Computed values

With HSE, we obtain for Sn2PbSi in P-6m2 (on the lattice of Sn2GeSi) a N(E) within ~0.2 eV of EF of 0.146 states/eV per atom.

With rMS-RPBEl, we obtain for W₂CSi in Pmm2, No. 25 an average volume per atom of 13.1 Å³/atom.

Calculations on RhCuAl₂ in P6₃mc, No. 186 with HSE yield a N(E) within ~0.2 eV of EF of 0.330 states/eV per atom.

Calculations on K₄SeSO₆ in P3m1, No. 156 (-1% biaxial strain in the (0001) plane) with r2SCAN+D3(BJ) (remark: without LO-TO splitting) yield a highest optical phonon frequency at Γ of 974 cm^-1.

Calculations on CsKRb₂Mg₄Bi₄ in I4mm, No. 107 with PET-OMat-S (machine-learned potential) yield a Voigt–Reuss–Hill shear modulus of 10.15 GPa, an E_Hill of 25.26 GPa, an elastic stiffness constant C11 of 37.83 GPa, an elastic stiffness constant C12 of 9.01 GPa, an elastic stiffness constant C13 of 9.55 GPa and an elastic stiffness constant C33 of 21.25 GPa.

With HSE, we obtain for Ag₂Al₂TeSe₃ in C2, No. 5 a formation enthalpy of -0.69 eV atom⁻¹.

Calculations on InAl₃P₃As in R3m, No. 160 with PBEsol+D3(BJ) yield a calculated E_gap of 1.13 eV.

Calculations on CuSbAs₂ in I4̄2d, No. 122 with WC yield a calculated E_gap of 0.00 eV.

Calculations on YTl₂BiSe₂S₂ in P2/m, No. 10 with r²SCAN yield a ⟨ε∞⟩ of 10.15 and a polarization-averaged long-wavelength refractive index of 3.186.

With LDA, we obtain for TiNbMoCo in F4̄3m, No. 216 (remark: doubtful) an average Fermi velocity of 2.969 10⁵ m/s.

With MS1, we obtain for TiNb₂Si₂ in P4/mbm, No. 127 a N(E) within ~0.4 eV of EF of 0.344 states/eV per atom.

With HSE12, we obtain for ε-TiO (+1.5% biaxial strain in the (0001) plane) an average volume per atom of 10.2 Å³/atom. Experiment gives unstrained TiO (Fm-3m) a volume of 9.89 Å³/atom (diffraction).

Calculations on GaAl₄N₅ in I4/m, No. 87 (at 8 GPa) with r²SCAN yield a volumetric strain of -2.741 %.

Calculations on In₂STe₂ in Imm2, No. 44 with HSE yield a calculated Eg^dir of 1.907 eV.

With r²SCAN, we obtain for In₂AlAs₂Bi in Cm, No. 8 an avg. NN distance at the Bi site (4 neighbors) of 2.833 Å.

With r²SCAN, we obtain for Ca₂PdPt₃ in R3̄m, No. 166 an average volume per atom of 18.7 Å³/atom.